Simulation summary

At the r²SCAN+rVV10 level, the (110) surface of zinc-blende AlAs [F-43m] (4.1 Å film) shows an E_vac − E_VBM of 5.92 eV. In the lab, AlAs (F-43m) shows an ionisation energy of 6 eV.
According to DFT (r2SCAN), Al6CuPt2 [P-3m1] has a DOS within ~0.4 eV of E_F of 0.319 states/eV per atom.
According to DFT (r2SCAN), the O_N defect in Sr2NBr [R-3m] (on 1 of 7 sublattice sites) has a substitutional energy of -2.73 eV.
At the DFT (PBEsol) level, a (001)-oriented surface of AgTa [P4/nmm] (d_slab = 18.1 Å) shows a DOS within ~0.2 eV of E_F of 1.060 states/eV per atom.
According to WC, BaSr3Zr2Sn2O12 [I4mm] has a calculated VBM–CBM gap of 2.41 eV.
According to LDA+U, the Fe_Mn defect in MnMgO2 [C2/m] (on 1 of 8 sublattice sites) has a total magnetization of the cell of 1 Bohr magnetons and a largest single-site spin moment (m_max) of 4.590 Bohr magnetons.
According to DFT (PBE), a (11-20)-oriented surface of RuMgN2 [R3m] (d_slab = 6.5 Å) has a work function φ of 3.87 eV.
According to PET-OMAD-S (machine-learned potential), a (010)-oriented surface of ordered Ge0.5Si0.5O2 [Pc] (d_slab = 15.3 Å) has a surface energy per unit area of 1.69 J m-2.
At the DFT (r2SCAN) level, a (110)-oriented surface of NbP [I4_1md] (d_slab = 5.9 Å) shows a work function φ of 3.83 eV.
At the DFT (PBE) level, a (11-20)-oriented surface of Nb2CN [R-3m] (d_slab = 6.3 Å) shows a work function φ of 3.82 eV.
According to DFT (PBE), Ga2Al2N3P [Cm] (remark: doubtful) has a DOS within ~0.4 eV of E_F of 0.030 states/eV per atom.
According to DFT (PBEsol), SrRuBi2 [C2/m] (remark: doubtful) has a DOS within ~0.4 eV of E_F of 0.426 states/eV per atom.
At the DFT (LDA) level, an ultrathin sheet of SnSb2Te4 [R-3m] (1-layer-thick film) shows a cleavage energy E_cl of 0.29 J m-2.
At the HSE03 level, an ultrathin sheet of ordered SnS1.5Se0.5 [Pmc2_1] (2L) (remark: doubtful) shows a CBM depth below vacuum of 5.47 eV.
At the DFT (PBEsol) level, the Bi_Ge defect (site 5 of 5) in ordered Si0.5Ge2.5N4 [Pm] (on 1 of 10 sublattice sites) shows an a-axis lattice constant of 8.063 Å, a lattice parameter b of 3.103 Å, a cell length c of 8.112 Å, a mean distance between the dopant and its 4 nearest neighbours of 2.136 Å and a per-atom volume change ΔV/V_0 of 4.759 %.
According to DFT (PBE), Sn2In3 [C2/m] has a separation of the closest pair of atoms of 3.319 Å.
According to r²SCAN+D3(BJ)-ATM+SOC, theta-TaN [P-6m2] has an atomic volume of 10.7 A^3/atom. When it is measured, the volume is 10.78 Å³/atom (diffraction).
According to MACE-MPA-0 (machine-learned potential), the (010) surface of VCoSi [Pnma] (5.3 Å film) has a surface energy per unit area of 2.65 J m-2.
According to PET-OMat-S+D3(BJ) (machine-learned potential), the I_Se defect in ordered Hg0.5Zn0.5S0.5Se0.5 [Pmm2] (on 1 of 8 sublattice sites) has a substitutional energy of 0.11 eV.
At the DFT (LDA) level, the (110) surface of B2 YIr [Pm-3m] (19.1 Å film) (remark: doubtful: it includes the strain energy of another functional's geometry) shows a surface energy per unit area of 1.97 J m-2.
According to MS2, the Hg_Ga defect in beta-GaS [P6_3/mmc] (Hg doping level: 25%) has a calculated ε(lowest unoccupied) − ε(highest occupied) of 0.000 eV.
According to optB86b-vdW, the neutral v_Sc defect (site 2 of 3) in Sc2YN3 [P-3m1] (simulation box of 36 atoms) (remark: doubtful: the moment doesn't fit the electron count, so bands are partly filled on this k-mesh) has a total magnetization of the cell of 1.952 Bohr magnetons and a largest single-site spin moment (m_max) of 0.194 Bohr magnetons.
According to DFT (PBE), the Au_Zn defect (site 1 of 2) in ordered Mg0.25Cd0.25Zn0.5O [Pm] (on 1 of 8 sublattice sites) has a total magnetization of the cell of 0.999 Bohr magnetons and a largest single-site spin moment (m_max) of 0.327 Bohr magnetons.
At the DFT (PBE) level, a (11-20)-oriented surface of ordered LiZnP0.5As0.5 [R3m] (d_slab = 4.1 Å) shows a surface energy per unit area of 0.44 J m-2.